Sr3ZrSn2O9 in Cmmm; r2SCAN+rVV10; effective mass of electrons: 0.33 m₀
CoPd2NiGe4 in Pm, -1.5% biaxial strain in the (001) plane; PBE; longest Pd–X distance (X = first-shell neighbor): 2.953 Å; εzz (z normal to the (001) plane): 1.630 %
hexagonal diamond Si, -1.5% biaxial strain in the (0001) plane; revPBE; lowest zone-center optical phonon frequency (negative if imaginary): 106.0 cm^-1
YAl3O6 in C2/m; SevenNet-l3i5 (machine-learned potential) (remark: without LO-TO splitting); maximum zone-center phonon frequency (no LO-TO splitting): 846 cm^-1
monoclinic GeSiO4 in C2, at 3 GPa; r2SCAN+D3(BJ); effective mass of electrons: 0.55 m₀
tetragonal AlCuNi in I4mm; PBE; mean atomic volume: 12.2 A^3/atom
cubic AlCo2Cr in Fm-3m, +0.5% biaxial strain in the (111) plane; PBEsol; a-axis lattice constant: 5.650 Å; density: 7.249 g/cm^3; average nearest-neighbor distance: 2.433 Å; shortest center-to-vertex distance in the Co coordination polyhedron: 2.432 Å; longest Co–X distance (X = first-shell neighbor): 2.451 Å; εzz (z normal to the (111) plane): -0.270 % [lab value: unstrained AlCo2Cr (Fm-3m): a = 5.727 Å]
β-LiPb in Pm-3m; PBE; average DOS within approximately ±0.2 eV of the Fermi level: 0.341 states/eV per atom; mean Fermi speed: 14.00 10⁵ m/s
tetragonal Cr2VTiC2 in P4mm; SevenNet-0 (machine-learned potential); elastic stiffness c44: 37.23 GPa
orthorhombic GeTiO4 in Cmmm; HSE03; theoretical direct band gap: 2.530 eV
tetragonal SnTiPb2O6 in I4mm, at 3 GPa; PBE (remark: doubtful: the cell's symmetry or starting geometry may have kept it from a lower structure); hole eff. mass (directional harmonic avg.): 0.646 m₀
IrPtAl2 in P4/mmm, on the lattice of CoPtAl2; r2SCAN; average DOS within approximately ±0.2 eV of the Fermi level: 0.449 states/eV per atom; mean Fermi speed: 4.616 10⁵ m/s
trigonal Al2InP3 in P3m1; HSE06; theoretical band-gap energy: 1.97 eV
orthorhombic AlCuTa in Amm2, at 6 GPa; r2SCAN; a-axis lattice constant: 7.949 Å; length of lattice vector b: 4.979 Å; lattice parameter c: 8.440 Å; density: 10.80 g/cm^3; average nearest-neighbor distance: 2.529 Å; shortest center-to-vertex distance in the Ta coordination polyhedron: 2.819 Å
hexagonal MoZrN2 in P-6m2, -0.5% biaxial strain in the (0001) plane; PBEsol; εzz (z normal to the (0001) plane): 0.552 %
monoclinic Zn2CdMgO4 in Pm, +3.6% uniaxial strain along [010], other dimensions held; LDA; theoretical direct band gap: 0.650 eV
trigonal Ge3Si in P-3m1; HSE06; theoretical band-gap energy: 0.82 eV
TiGe in P63/mmc; PBE; mean atomic volume: 21.8 A^3/atom
monoclinic VTi3HfN5 in Cm, +2% biaxial strain in the (100) plane; LAK; average DOS within approximately ±0.2 eV of the Fermi level: 0.359 states/eV per atom
rock-salt PbTe in Fm-3m; PBE (remark: without LO-TO splitting); maximum zone-center phonon frequency (no LO-TO splitting): 27 cm^-1 [lab value: highest zone-centre phonon 25.81 cm⁻¹ (rocksalt, single crystal, 100 K, inelastic neutron scattering)]
rhombohedral AlGaAsSb in R3m; PBE; ΔHf: -0.28 eV per atom
tetragonal CoTiHfSi2 in I-4m2; LDA; average DOS within approximately ±0.2 eV of the Fermi level: 1.181 states/eV per atom; spin polarization near EF: 5.97 %; largest local spin magnetic moment μ_spin: 0.155 μB
tetragonal Sn2Ba3 in P4_32_12, -1.5% uniaxial strain along [001], other dimensions held; LDA (remark: doubtful: the k-points may have missed a band edge, or a crossing of bands); theoretical band-gap energy: 0.49 eV
rhombohedral VMoTa3C5 in R3m, +0.5% biaxial strain in the (11-20) plane; PBE; average DOS within approximately ±0.2 eV of the Fermi level: 0.453 states/eV per atom; E(ε) − E(0): 1.058 meV per atom; ⟨σ∥⟩ (tension positive): 3.185 GPa
phenacite-type Ge3N4, +0.75% biaxial strain in the (0001) plane; PBE+D3(BJ) (remark: doubtful: it includes the strain energy of another functional's geometry); E(ε) − E(0): 0.287 meV per atom
tetragonal MoW3O12 in P4/mmm; PBEsol; ΔHf: -2.13 eV per atom
MoSn2 in P6222, +1.6% biaxial strain in the (0001) plane, other dimensions held; SevenNet-l3i5 (machine-learned potential) (remark: doubtful: it relaxed to a cell whose proportions differ from the given one's by over 8%; without LO-TO splitting); maximum zone-center phonon frequency (no LO-TO splitting): 172 cm^-1
rhombohedral ZnCdO2 in R3m, +1% uniaxial strain along [0001]; PBEsol; mean atomic volume: 13.8 A^3/atom
orthorhombic Ga3Co10La in Fmm2; PBE; net magnetization: 0.83 μB/atom
orthorhombic PbSi3CGe3 in Pmm2; PBEsol; longest C–X distance (X = first-shell neighbor): 2.032 Å
orthorhombic Ge7Si3 in Imm2; r2SCAN (remark: doubtful: it includes the strain energy of another functional's geometry); ΔHf: 0.01 eV per atom
monoclinic GaIn3N3As in Pm, -3.6% uniaxial strain along [100]; GFN1-xTB (tight binding); E(ε) − E(0): 7.117 meV per atom; σ (uniaxial, tension positive): -3.527 GPa